Simulation summary

La₃MoS₆ (P2₁/m, No. 11) was studied in HSE06+D3, where its enthalpy of formation equals -2.09 eV atom⁻¹. Within r²SCAN+U, Zn₅CoMo₁₂Si₃O₄₈ (I4̄, No. 82) is found to have an enthalpy of formation of -1.92 eV atom⁻¹. V₃Si₂O₈ (Pc, No. 7) was studied in r²SCAN+U, where its enthalpy of formation equals -2.73 eV atom⁻¹. Ni₃AlSn (P3̄m1, No. 164) was studied in r2SCAN, where its enthalpy of formation equals -0.36 eV atom⁻¹. YScMnNiIr (Cc, No. 9) was studied in r2SCAN, where its enthalpy of formation equals -0.56 eV atom⁻¹. Experiment gives RuGa (Pm-3m) a formation enthalpy of -70.8 kJ/mol (give or take 0.024, by direct synthesis calorimetry). B2 RuGa (Pm3̄m, No. 221) was studied in r2SCAN, where its enthalpy of formation equals -0.32 eV atom⁻¹. Cu6InP3 (P3m1) was studied in r²SCAN+rVV10, where its enthalpy of formation equals -0.07 eV atom⁻¹. TiFeZn (P3m1, No. 156) was studied in r2SCAN, where its enthalpy of formation equals -0.22 eV atom⁻¹.